At the MACE-MPA-0 (machine-learned potential) level, tetragonal Nb2NiO6 [P-42_1m] shows a V/N of 12.0 Å3/atom. Experiment gives Nb2NiO6 (Pbcn) a volume of 11.09 Å³/atom (diffraction). At the PBEsol level, cubic Cu2Ta [Fd-3m] shows a V/N of 13.3 Å3/atom. At the PBEsol level, Fe2CoPt3 [Cmmm] (at 20 GPa) shows a V/N of 12.4 Å3/atom. According to PET-OMat-S (machine-learned potential), trigonal InPd6Gd2 [P-3m1] (-0.75% uniaxial strain along [0001]) has a V/N of 19.5 Å3/atom. At the HSE06 level, orthorhombic Ga5Ir2Ba [Immm] shows a V/N of 20.7 Å3/atom. At the r2SCAN level, tetragonal PbRe3 [P4mm] shows a V/N of 18.0 Å3/atom. At the r2SCAN+rVV10 level, monoclinic Al5Cu4Rh [C2/m] shows a V/N of 13.8 Å3/atom. According to PET-OMat-S (machine-learned potential), rhombohedral AlInZn3S6 [R3] has a V/N of 22.2 Å3/atom. At the PBEsol level, tetragonal Pb4Pt4PdNi3 [I4mm] (+1.5% biaxial strain in the (100) plane) shows a V/N of 17.4 Å3/atom. At the r2SCAN level, tetragonal CuCoRuTi3 [I4/mmm] (+0.75% biaxial strain in the (001) plane) shows a V/N of 14.2 Å3/atom. At the SevenNet-l3i5 (machine-learned potential) level, CaFe2O4-type Ti2NaO4 shows a V/N of 10.8 Å3/atom. Experiment gives it a volume of 10.51 Å³/atom (diffraction). According to HISS, tetragonal BiScBa2N6 [P4/mmm] (+2.4% uniaxial strain along [110]) has a V/N of 15.9 Å3/atom. According to PET-OMat-S (machine-learned potential), tetragonal Sn2Cu2Ba [P4/nmm] has a V/N of 24.0 Å3/atom. At the PBEsol level, triclinic CaGe2O5 (at 12 GPa) shows a V/N of 10.6 Å3/atom. Experimentally, CaGe2O5 (P-1) at ambient pressure has a volume of 11.35 Å³/atom (diffraction). At the HSE06+D3(BJ) level, 1T-ZrSe2 [P-3m1] (at 0.5 GPa) shows a V/N of 23.5 Å3/atom. According to PET-OMat-S (machine-learned potential), Ti2TaNbCo4Al4 [Cm] (-1.5% biaxial strain in the (001) plane) has a V/N of 13.9 Å3/atom. According to PBEsol, monoclinic AgLi2AsSeS3 [Cm] has a V/N of 21.2 Å3/atom. At the WC level, hexagonal Au2Lu [P6/mmm] (+3.6% uniaxial strain along [0001]) shows a V/N of 20.7 Å3/atom. At the r2SCAN level, orthorhombic PbCs2ClI3 [Immm] shows a V/N of 49.9 Å3/atom. According to MACE-MPA-0 (machine-learned potential), rhombohedral Mg2Cd2KAs3 [R-3m] has a V/N of 26.6 Å3/atom. At the rVV10 level, triclinic C38H52N2S2 [P-1] (remark: doubtful: the cell isn't fully relaxed) shows a V/N of 8.5 Å3/atom. In experiments on C38H52N2S2 (P-1), the volume is 8.95 Å³/atom (100 K, diffraction). At the r2SCAN level, orthorhombic SnLi2Te3 [Imm2] shows a V/N of 32.6 Å3/atom. According to PET-OMat-S (machine-learned potential), Mn3Fe2Pt [P3m1] (remark: not the ground state) has a V/N of 11.8 Å3/atom. At the MACE-MPA-0 (machine-learned potential) level, monoclinic Ir7CoPd4 [C2] shows a V/N of 14.4 Å3/atom. At the rVV10 level, monoclinic SnNbTi2S8 [P2/m] shows a V/N of 20.9 Å3/atom. According to PET-OMat-S (machine-learned potential), orthorhombic CrTi2CN2 [Fmm2] has a V/N of 9.6 Å3/atom. According to MACE-MPA-0 (machine-learned potential), monoclinic Lu2C2N4O [C2/c] has a V/N of 11.8 Å3/atom. At the MACE-MPA-0 (machine-learned potential) level, orthorhombic PdMoNb6 [Cmmm] (at 6 GPa) shows a V/N of 17.0 Å3/atom. At the PBEsol level, SrTaH7 [P21/m] (at 9 GPa) shows a V/N of 8.2 Å3/atom. According to r2SCAN, NaCuZrO3 [Cmcm] has a V/N of 14.0 Å3/atom. According to PBEsol, IrAuF6 [R-3] has a V/N of 14.0 Å3/atom. At the PET-OMat-S (machine-learned potential) level, tetragonal CuPd3Pt2 [P4/mmm] shows a V/N of 14.8 Å3/atom.